DFT results

| Crystal | Symmetry | Case | lab value | Theory | Remark | V/N [Å3/atom] |
|---|---|---|---|---|---|---|
| α-Si₃N₄ | P31c, No. 159 | - | volume 10.49 Å³/atom (diffraction) | MACE-MPA-0+D3(BJ) (machine-learned potential) | - | 10.5 |
| ordered W₀.₅Mo₀.₅S₁.₇₅Se₀.₂₅ | P3m1, No. 156 | (0001) in-plane biaxial strain of +1% | - | PBE+D3(BJ) | - | 17.9 |
| ordered W₀.₅Mo₀.₅Si₂ | Cmme, No. 67 | (010) in-plane biaxial strain of -2% | - | DFT-PBEsol | - | 12.9 |
| BaPdNiAs₂ | I4̄m2, No. 119 | (110) in-plane biaxial strain of -1% | - | MACE-MPA-0 (machine-learned potential) | - | 21.4 |
| CuAu-ordered Ga₀.₅Al₀.₅As | - | - | - | GFN1-xTB (tight binding) | - | 22.8 |
| ordered In₀.₅Ga₁.₅O₃ | Cm, No. 8 | - | - | DFT-PBEsol | - | 11.7 |
| Ag₅CuSn₂ | Pm, No. 6 | -1% strain applied along the [001] axis | - | DFT (LDA) | - | 16.9 |
| RbAlO₂ | Fd3̄m, No. 227 | - | volume 15.47 Å³/atom (diffraction) | DFT-PBE | - | 16.7 |
| NaMnS₂O₈ | P321, No. 150 | - | - | PBE+U | - | 13.7 |
| ordered Mg₀.₅Zn₀.₅O | Pmn2₁, No. 31 | +1% strain applied along the [010] axis | - | PET-OMat-S (machine-learned potential) | - | 12.9 |
| Pb2SbI | P3m1 | - | - | SCAN | - | 40.1 |
| Ni₃Pb₂S₂ | R3̄m, No. 166 | (0001) in-plane biaxial strain of -1.5% | unstrained Ni3Pb2S2 (R-3m): volume 17.51 Å³/atom (diffraction) | DFT-PBE | - | 18.0 |
| high-temperature clinoenstatite (MgSiO₃) | - | -1% strain applied along the [010] axis | unstrained MgSiO3 (Pbca): volume 10.43 Å³/atom (diffraction) | DFT-PBEsol | - | 10.8 |
| Ge₂CO₆ | C2, No. 5 | (001) in-plane biaxial strain of +1.6% | - | SevenNet-l3i5+D3(BJ) (machine-learned potential) | - | 11.6 |
| CaLa₃As₃S | P6̄m2, No. 187 | - | - | DFT-PBEsol | - | 32.2 |
| HgS | P63mc | +1.5% biaxial strain in the (0001) plane | unstrained HgS (F-43m): volume 25.05 Å³/atom (diffraction) | WC | - | 26.4 |
| ZnSnO₂ | P4mm, No. 99 | under an applied pressure of 2 GPa | - | PET-OMat-S+D3(BJ) (machine-learned potential) | - | 15.3 |
| Mg₃NH₃ | Pm3̄m, No. 221 | - | - | DFT-PBEsol | - | 10.5 |
| ordered MoGe₀.₅Si₁.₅ | Amm2, No. 38 | - | - | PW91 | - | 14.1 |
| EuMnO₂ | R3̄m, No. 166 | (0001) in-plane biaxial strain of +1% | - | DFT-PBE | not the ground state | 13.7 |
| HfSiC₂ | P3m1, No. 156 | - | - | DFT-PBE | - | 13.3 |
| ThCr2Si2-type LaCo₂P₂ | - | - | - | DFT-PBE | - | 16.0 |
| FeCo₃PtNi₃ | Pmm2, No. 25 | -1.2% strain applied along the [010] axis | - | EAM (force field) | - | 11.3 |
| NbCoCu | Imma, No. 74 | - | - | DFT-r2SCAN | - | 13.3 |